formula; symmetry; method; vertex-corrected QSGW band gap [eV]; lowest direct QP bandgap (QSGW incl. vertex correction) [eV]; observed
orthorhombic tin selenide; Pnma; QSGW with the vertex; 1.39; 1.63; band gap = 0.83 eV (orthorhombic Pnma layered, 295 K, near-infrared absorption spectroscopy), smallest direct gap = 1.3 eV (bulk)
CsZnP; P6_3/mmc; QSGW with the vertex; 1.55; 1.81; -
La3AuO4; P4/mmm; QSGW with the vertex; 3.24; 3.62; -
BiRuS; P2_1/c; QSGW with the vertex; 0.60; 0.76; -
CsGaS2-mC16; -; QSGW with the vertex; 5.43; 5.43; -